## B3 AlP(110) surface, film 3.9 angstroms in thickness
TPSS results
ionization potential: 6.10 eV

## SnCuO<sub>2</sub> [P4mm], 2D sheet, 3-layer-thick film
PBE+D3(BJ) results
remark: doubtful
work function: 5.07 eV

## SiGe(10-10) surface [R-3m], 6.9 Å thick hydrogen-passivated film
DFT-PBEsol results
surface energy relative to the bulk and H2 molecules: 0.351 J/m²

## MgGeAs2 [Pna21], (010) surface, 8.4 Å film
DFT-PBEsol results
ionization potential: 5.24 eV

## tetragonal WSi<sub>2</sub>(101) surface [I4/mmm], film 12.0 angstroms in thickness
DFT-PBEsol results
density of states within about 0.2 eV of the Fermi level: 0.438 states/eV per atom

## GaAlNP [P3m1], tin incorporated on the gallium sublattice (SnGa) (next to 4 N), 1/8 substitution
r2SCAN+rVV10 results
theoretical gap between filled and empty levels: 0.000 eV

## CdGeS<sub>2</sub> [Pm]
MACE-MPA-0 (machine-learned potential) results
volume: 21.4 Å³ per atom

## 21R-SiC, boron incorporated on the carbon sublattice (BC) (site 1 of 7), x_B = 4.76%
DFT-PBE results
lattice constant a: 3.103 Å
lattice constant c: 53.44 Å
mean distance from the doped site to its 4 nearest neighbours: 1.951 Å
change in volume per atom: 1.072 %

## ScSbSe<sub>2</sub>Te [R3m], 2D sheet, 1 monolayer
rev-vdW-DF2 results
formation energy: -0.86 eV per atom

## α-GeSe, 2D sheet, 5-layer-thick film
DFT-HSE06 results
electron affinity: 3.58 eV
lab value: GeSe (Pnma): electron affinity = 4.27 eV (ionisation energy less the band gap)

## TaRu [R-3m], Ti substituting for Ta, 1 in 16
DFT-PBEsol results
density of states within about 0.4 eV of the Fermi level: 1.078 states/eV per atom

## AlTaO<sub>4</sub>(110) surface [I4<sub>1</sub>md], film 9.2 angstroms in thickness
rSCAN results
theoretical band gap: 3.49 eV